Calculated properties

| crystal | symmetry | theory | remark | result | expt. |
|---|---|---|---|---|---|
| K₂NaFeF₆ | Fm3̄m | DFT-PBE | - | highest magnetic moment on any atom 3.92 μ_B; saturation magnetization 0.00 T; magnetic energy difference ΔE = E_other − EFM (lowest-energy other order) -2 meV per magnetic atom | - |
| V₂MnFe | Fm3̄m | DFT (r2SCAN) | - | highest magnetic moment on any atom 2.89 μ_B; saturation magnetization 0.22 T; magnitude of the spin polarisation P at the Fermi energy 53 % | - |
| Sc₂Co₃In | P6₃/mmc | DFT (r2SCAN) | - | highest magnetic moment on any atom 1.76 μ_B; saturation magnetization 0.47 T; magnitude of the spin polarisation P at the Fermi energy 57 %; magnetic energy difference ΔE = E_other − EFM (lowest-energy other order) 16 meV per magnetic atom | - |
| MnTiN₂ | P6₃mc | DFT (r2SCAN) | - | highest magnetic moment on any atom 3.44 μ_B; saturation magnetization 0.00 T; magnetic energy difference ΔE = E_other − EFM (lowest-energy other order) -477 meV per magnetic atom | - |
| Mn₂NiZn | Fm3̄m | DFT (r2SCAN) | - | highest magnetic moment on any atom 3.72 μ_B; saturation magnetization 1.82 T; magnitude of the spin polarisation P at the Fermi energy 23 %; magnetic energy difference ΔE = E_other − EFM (lowest-energy other order) 52.6 meV per magnetic atom | - |
| KBi2FeO6 | R3 | DFT (r2SCAN) | - | highest magnetic moment on any atom 3.75 μ_B; saturation magnetization 0.00 T; magnetic energy difference ΔE = E_other − EFM (lowest-energy other order) -131 meV per magnetic atom | - |
| PuMoH₉ | P6̄m2 | DFT (r2SCAN) | - | highest magnetic moment on any atom 4.53 μ_B; saturation magnetization 0.00 T; magnetic energy difference ΔE = E_other − EFM (lowest-energy other order) -28.1 meV per magnetic atom | - |
| Na₃GdCl₆ | R3̄ | r2SCAN+rVV10 | the magnetic order is undecided | highest magnetic moment on any atom 6.95 μ_B; saturation magnetization 0.31 T; magnetic energy difference ΔE = E_other − EFM (lowest-energy other order) 0.0 meV per magnetic atom | - |
| NiTi(BO₃)₂ | R3̄ | r2SCAN+U | - | highest magnetic moment on any atom 1.73 μ_B; saturation magnetization 0.00 T; magnetic energy difference ΔE = E_other − EFM (lowest-energy other order) -1 meV per magnetic atom | - |
| NaAcTc₂O₆ | Pmn2₁ | r2SCAN+rVV10 | - | highest magnetic moment on any atom 1.46 μ_B; saturation magnetization 0.00 T; magnetic energy difference ΔE = E_other − EFM (lowest-energy other order) -361 meV per magnetic atom | - |
| MnIr₂Al₄ | I4₁/amd | DFT (r2SCAN) | - | highest magnetic moment on any atom 3.49 μ_B; saturation magnetization 0.00 T; magnitude of the spin polarisation P at the Fermi energy 0.0 %; magnetic energy difference ΔE = E_other − EFM (lowest-energy other order) -4 meV per magnetic atom | - |
| K₃NaFeCl₆ | C2 | r2SCAN+U+rVV10 | - | highest magnetic moment on any atom 3.50 μ_B; saturation magnetization 0.00 T; magnetic energy difference ΔE = E_other − EFM (lowest-energy other order) -10 meV per magnetic atom | - |
| Co₄O₃(AsO₄)₂ | P1̄ | r2SCAN+U | - | highest magnetic moment on any atom 2.78 μ_B; saturation magnetization 0.00 T; magnetic energy difference ΔE = E_other − EFM (lowest-energy other order) -226 meV per magnetic atom | - |
| CuCr₅S₈ | Cm | DFT (r2SCAN) | - | highest magnetic moment on any atom 2.70 μ_B; saturation magnetization 0.00 T; magnetic energy difference ΔE = E_other − EFM (lowest-energy other order) -14 meV per magnetic atom | - |
| CuAl2O4 | Fd-3m | DFT (r2SCAN) | the magnetic order is undecided | highest magnetic moment on any atom 0.69 μ_B; saturation magnetization 0.00 T; magnitude of the spin polarisation P at the Fermi energy 0.0 % | - |
| Mn₄Pt₄N | P4/mmm | DFT-PBE | - | highest magnetic moment on any atom 3.50 μ_B; saturation magnetization 0.00 T; magnitude of the spin polarisation P at the Fermi energy 0.0 %; magnetic energy difference ΔE = E_other − EFM (lowest-energy other order) -276 meV per magnetic atom | - |
| BaCrAsF | P4/nmm | DFT (r2SCAN) | - | highest magnetic moment on any atom 3.23 μ_B; saturation magnetization 0.00 T; magnitude of the spin polarisation P at the Fermi energy 0.0 %; magnetic energy difference ΔE = E_other − EFM (lowest-energy other order) -50 meV per magnetic atom | - |
| MnCo2Ru | F-43m | DFT (r2SCAN) | - | highest magnetic moment on any atom 3.47 μ_B; saturation magnetization 2.03 T; magnitude of the spin polarisation P at the Fermi energy 18 %; magnetic energy difference ΔE = E_other − EFM (lowest-energy other order) 40 meV per magnetic atom | - |
| BaFeON | Cmcm | r2SCAN+rVV10 | - | highest magnetic moment on any atom 3.06 μ_B; saturation magnetization 0.00 T; magnetic energy difference ΔE = E_other − EFM (lowest-energy other order) -702.8 meV per magnetic atom | - |
| dicalcium cuprate | Immm | r2SCAN+rVV10 | - | highest magnetic moment on any atom 0.48 μ_B; saturation magnetization 0.00 T; magnetic energy difference ΔE = E_other − EFM (lowest-energy other order) -85 meV per magnetic atom | ordered moment = 0.09 μB (quasi one-dimensional corner-sharing Cu-O chain structure, single crystal, for Cu, zero-field muon spin relaxation) |
| ZnNi₂O₄ | P4₁22 | r2SCAN+U | - | highest magnetic moment on any atom 1.63 μ_B; saturation magnetization 0.34 T; magnetic energy difference ΔE = E_other − EFM (lowest-energy other order) 4 meV per magnetic atom | - |
| manganese(II) fluoride | Fm3̄m | DFT (r2SCAN) | - | highest magnetic moment on any atom 4.37 μ_B; saturation magnetization 0.00 T; magnetic energy difference ΔE = E_other − EFM (lowest-energy other order) -13 meV per magnetic atom | MnF2 (rutile, P42/mnm): ordered moment = 5 μB (for Mn) |
| TiMoF₆ | P2₁/c | r2SCAN+U | the magnetic order is undecided | highest magnetic moment on any atom 1.77 μ_B; saturation magnetization 0.42 T; magnetic energy difference ΔE = E_other − EFM (lowest-energy other order) 0.0 meV per magnetic atom | - |
| ScOsO4 | P2/c | DFT (r2SCAN) | - | highest magnetic moment on any atom 1.20 μ_B; saturation magnetization 0.00 T; magnetic energy difference ΔE = E_other − EFM (lowest-energy other order) -141 meV per magnetic atom | - |